DFT results

compound; space group; case; functional; result; measured
Al2NiCr; P4/mmm; -; r²SCAN; "share of the positive part of the expansion at 300 K that modes with a negative Grüneisen parameter cancel, by r2SCAN 0.00 %; mean linear thermal expansion at 300 K in the full quasi-harmonic approximation by r2SCAN 12.9 10⁻⁶/K"; -
Sr3InB3O9; R-3; -; r²SCAN; formation energy -2.86 eV per atom; -
CsKNaAlH2F4; I-4m2; -; r²SCAN+rVV10; volume 14.4 Å³ per atom; -
Y2Si2O7; P41212; (101) surface; r²SCAN; surface energy 1.31 J/m²; -
Sb2Se; P-3m1; -; rev-vdW-DF2; volume 29.0 Å³ per atom; -
LaThGe2MoN7; Cmm2; -; Meep, on r²SCAN with the gap of HSE06; efficiency of a flat lens's zone at 532 nm 70 %; -
W3MoTe2Se6; R3m; temperature: 600, bands: hse06, carriers: electrons, doping: 19; strained cells' stresses (r²SCAN+rVV10); longitudinal modulus, as AMSET was given it 88 GPa; -
ordered Sc0.125Al0.875N; Pm; -; r²SCAN, of the electrons alone, at long wavelengths; "birefringence 0.011; refractive index 2.140"; -
ScCaB3O7; P21; temperature: 300; r²SCAN; lattice thermal conductivity along c at 300 K by the Boltzmann equation in r2SCAN 10.98 W/(m K); -
CdSb2O4; P42/mbc; temperature: 900, carriers: holes, doping: 19; r²SCAN; "mobility of holes at 900 K by AMSET along the second-best axis 0.0 cm²/(V s); share of polar phonons in the pure crystal's scattering of holes at 900 K 98 %; rate at which polar phonons scatter holes in the pure crystal at 900 K 1262.6 per ps; mobility with 10¹⁹ holes per cm³ at 900 K by AMSET 0.0 cm²/(V s); conductivity with 10¹⁹ holes per cm³ at 900 K by AMSET 1 S/cm; peak power factor with holes at 900 K by AMSET along the best axis 2.8 μW/(cm K²)"; -
OsW; Pmma; -; r²SCAN; volume 15.0 Å³ per atom; -
LaCeAl2O6; R32; -; r²SCAN; mass that the first step takes up from ice 3.4 %; -
Ta4CaO11; P6322; -; r²SCAN+U; computed least direct gap 4.16 eV; band gap 4.5 eV (optical transmission)
Mn3Cu10S8; Cc; temperature: 300; r²SCAN; "share of the heat-carrying phonons' scattering that is by four-phonon collisions at 300 K by the Boltzmann equation in r2SCAN 15.6 %; free path beyond which half of the heat is carried at 300 K by the Boltzmann equation in r2SCAN 13.6 nm"; -
Ga2In2GeO5N2; P63mc; -; r²SCAN; volume 11.4 Å³ per atom; -
ordered Mg0.75Cd0.25Sb; P21; -; r²SCAN+rVV10; "density 4.91 g/cm³; energy above competing phases 36 meV/atom; cohesive energy 2.54 eV/atom"; -